First-principles data

Si2As3PO14 (P1), -1% (001) biaxial strain by RPBE => CBM effective mass 0.51 m_e
NaSr2SiI (P4mm), uniaxial [001] strain of +2% by DFT-r2SCAN => lowest optical phonon frequency at Γ (imaginary shown as negative) 45.38 1/cm
HfMoZr2S8 (C2/m) by MACE-MPA-0 (machine-learned potential) => formation enthalpy -1.25 eV per atom
Tl3SbS3 (R3m) by DFT-PBEsol (remark: without LO-TO splitting) => highest optical phonon frequency at Γ 303 1/cm [experiment: highest zone-centre phonon = 326 cm⁻¹ (powder, 77 K, infrared absorption)]
KLuS2 (R-3m) by MACE-MPA-0 (machine-learned potential) => volume 25.1 A^3/atom [experiment: volume = 24.61 Å³/atom (301 K, diffraction)]
rock-salt SnSe (Fm-3m) by DFT-PBEsol => volume 26.2 A^3/atom [experiment: volume = 27.27 Å³/atom (diffraction)]
Ir11Ni (P-6m2) by GFN1-xTB (tight binding) => volume 15.2 A^3/atom
Hf2Ge2PI (P4mm) by PET-OMat-S (machine-learned potential) => C44 54.47 GPa
In2GaAs3 (I-4m2) by DFT-PBEsol => isotropic shear modulus μ (Hill approximation) 30.25 GPa, Hill-averaged Young's modulus 77.56 GPa, C11 104.7 GPa, C12 26.28 GPa, C13 45.85 GPa, C33 87.97 GPa
YInSiGeO7 (P1) by B3LYP => theoretical smallest direct gap 5.110 eV
Ag3BO3 (R-3c), +1.5% biaxial (0001) strain at constant perpendicular cell length by PET-OMAD-S (machine-learned potential) (remark: doubtful: it relaxed to a cell whose proportions differ from the given one's by over 8%) => strain energy per atom 5.139 meV atom⁻¹, average of the two in-plane principal stresses (tension taken as positive) 4.051 GPa
HfVMo2 (P2/m) by RPBE => average DOS within approximately ±0.2 eV of the Fermi level 1.118 states/eV per atom, average Fermi velocity 3.881 10⁵ m/s
Li2VNbO6 (Fm-3m) by WC (remark: doubtful) => hole effective mass mh* harmonically averaged over directions 1.613 m_e
Co2Pd (P-3m1), -1.5% biaxial strain in the (0001) plane by MEAM (force field) => strain energy per atom 6.504 meV atom⁻¹, average of the two in-plane principal stresses (tension taken as positive) -5.793 GPa
HfSi3N4 (P4/mmm) by SevenNet-l3i5 (machine-learned potential) (remark: doubtful: it relaxed to a cell whose proportions differ from the given one's by over 8%) => volume 11.0 A^3/atom
Pb3CoRhO6 (C2/c) by PBE+U => largest local spin magnetic moment μ_spin 2.590 μB